[MS2] BiTeI (P3m1): lattice parameter a = 4.349 Å, lattice constant c = 7.242 Å; vs experiment: a = 4.31, c = 6.83 Å (CdI2 type (C6))
[B3LYP] CdCsSe3Y (Cmcm): lattice parameter a = 4.357 Å, b lattice parameter = 16.615 Å, lattice constant c = 11.398 Å; vs experiment: a = 4.239, b = 15.819, c = 11.064 Å (153 K, diffraction, on the paper's own axes)
[AM05] Cl3Ta (C2/m) (remark: it relaxed far from the starting structure): lattice parameter a = 6.189 Å, b lattice parameter = 9.782 Å, lattice constant c = 9.749 Å, crystallographic angle β = 100.58 °
[HSE06+D3] green phase BaCuEr2O5: lattice parameter a = 11.940 Å, b lattice parameter = 5.561 Å, lattice constant c = 6.991 Å; vs experiment: a = 12.12, b = 5.613, c = 7.093 Å (diffraction, on the paper's own axes)
[vdW-DF2] B8Na2O13 (P2_1/c): lattice parameter a = 8.487 Å, b lattice parameter = 17.998 Å, lattice constant c = 6.592 Å, crystallographic angle β = 96.31 °
[PBE0] AgZr2 (I4/mmm): lattice parameter a = 3.268 Å, lattice constant c = 12.029 Å; vs experiment: a = 3.253 Å (C11b)
[PBEsol] Ir2S3 (Pbcn): lattice parameter a = 8.425 Å, b lattice parameter = 5.995 Å, lattice constant c = 6.118 Å
[SCAN] Cs2NaBiCl6 (Fm-3m): lattice parameter a = 10.819 Å; vs experiment: a = 10.843 Å (298 K, diffraction)
[PBEsol] YAu2 (I4/mmm): lattice parameter a = 3.682 Å, lattice constant c = 8.941 Å; vs experiment: a = 3.691, c = 8.959 Å (MoSi2 type)
[MS2] Au2Nb (P6/mmm): lattice parameter a = 4.616 Å, lattice constant c = 2.732 Å; vs experiment: a = 4.61, c = 2.72 Å (diffraction)
[PBE0] marcasite-type RuSb2 (Pnnm): lattice parameter a = 5.940 Å, b lattice parameter = 6.677 Å, lattice constant c = 3.178 Å; vs experiment: a = 5.951, b = 6.674, c = 3.179 Å (diffraction, on the paper's own axes)
[vdW-DF-cx] cristobalite-type BO4P: lattice parameter a = 4.333 Å, lattice constant c = 6.687 Å; vs experiment: a = 4.33 Å (powder, X-ray diffraction)
[revPBE+D3] siderite (CFeO3) (remark: D3 may have made this false): lattice parameter a = 4.712 Å, lattice constant c = 15.241 Å; vs experiment: a = 4.72, c = 15.46 Å (siderite, about 95% CFeO3)
[vdW-DF2] chalcopyrite CuSe2Tl: lattice parameter a = 6.180 Å, lattice constant c = 12.458 Å; vs experiment: a = 5.844, c = 11.65 Å (chalcopyrite, L.T., 298 K)
[r2SCAN0] BBi3O9Te (P6_3): lattice parameter a = 8.713 Å, lattice constant c = 5.917 Å; vs experiment: a = 8.751, c = 5.898 Å (293 K, diffraction)
[PBE] orthorhombic Ba2SiO4 (Pnma): lattice parameter a = 7.552 Å, b lattice parameter = 5.862 Å, lattice constant c = 10.385 Å; vs experiment: a = 7.507, b = 5.811, c = 10.22 Å (powder XRD, on the paper's own axes)
[vdW-DF3-opt2] CuH (P63mc): lattice parameter a = 2.844 Å, lattice constant c = 4.568 Å; vs experiment: a = 2.893, c = 4.614 Å (wurtzite)
[r2SCAN0] F2S3SnSr2 (Pnma): lattice parameter a = 5.949 Å, b lattice parameter = 18.816 Å, lattice constant c = 5.963 Å; vs experiment: a = 5.936, b = 18.842, c = 5.949 Å (diffraction, on the paper's own axes)
[SCAN] calcite-type CCdO3: lattice parameter a = 4.934 Å, lattice constant c = 16.237 Å; vs experiment: a = 4.912, c = 16.199 Å (otavite)
[optB88-vdW] chalcostibite CuS2Sb (Pnma): lattice parameter a = 6.138 Å, b lattice parameter = 3.833 Å, lattice constant c = 14.550 Å; vs experiment: a = 6.018, b = 3.796, c = 14.495 Å (diffraction, on the paper's own axes)
[revPBE+D3] Li2SiO3 (Cmc21): lattice parameter a = 9.304 Å, b lattice parameter = 5.333 Å, lattice constant c = 4.655 Å; vs experiment: a = 9.394, b = 5.404, c = 4.649 Å (298 K, diffraction, on the paper's own axes)
[r2SCANh] Ba3Er2P4S16 (Pbcn): lattice parameter a = 19.242 Å, b lattice parameter = 10.319 Å, lattice constant c = 12.648 Å; vs experiment: a = 19.078, b = 10.241, c = 12.568 Å (293 K, diffraction, on the paper's own axes)
[PBE+D3] Ca3LiO6Os (R-3c): lattice parameter a = 9.236 Å, lattice constant c = 10.711 Å; vs experiment: a = 9.274, c = 10.78 Å (290 K, diffraction)
[LDA] magnetite (Fe3O4): lattice parameter a = 8.114 Å; vs experiment: a = 8.39 Å (magnetite)
[r2SCAN0] Sr2YTaO6 (P21/c): lattice parameter a = 5.783 Å, b lattice parameter = 5.855 Å, lattice constant c = 10.027 Å, crystallographic angle β = 125.03 °
[B3LYP] InP2Se6Tl (P-1) (remark: it relaxed far from the starting structure): lattice parameter a = 6.695 Å, b lattice parameter = 8.798 Å, lattice constant c = 13.134 Å, interaxial angle alpha = 107.86 °, crystallographic angle β = 98.71 °, interaxial angle gamma = 98.73 °
[HSE06] sulvanite Cu3S4V (P-43m): lattice parameter a = 5.458 Å; vs experiment: a = 5.391 Å (sulvanite, X-ray diffraction)
[r2SCANh] zinc-blende AlAs (F-43m): lattice parameter a = 5.670 Å; vs experiment: a = 5.662 Å (cubic)
[r²SCAN] EuGe3Ir (I4mm): lattice parameter a = 4.426 Å, lattice constant c = 10.055 Å; vs experiment: a = 4.43, c = 10.041 Å (tetragonal BaNiSn3-type, powder XRD)
[HSE06] rock-salt BrNa: lattice parameter a = 6.010 Å; vs experiment: a = 5.973 Å (299 K, X-ray diffraction)
[r2SCAN+D4] Co2TiSi (Fm-3m): lattice parameter a = 5.699 Å; vs experiment: a = 5.743 Å
[RPBE] Cl3In (C2/m): lattice parameter a = 6.712 Å, b lattice parameter = 11.622 Å, lattice constant c = 7.632 Å, crystallographic angle β = 106.19 °; vs experiment: a = 6.415, b = 11.09, c = 6.292 Å (229.99 K, X-ray diffraction, on the paper's own axes)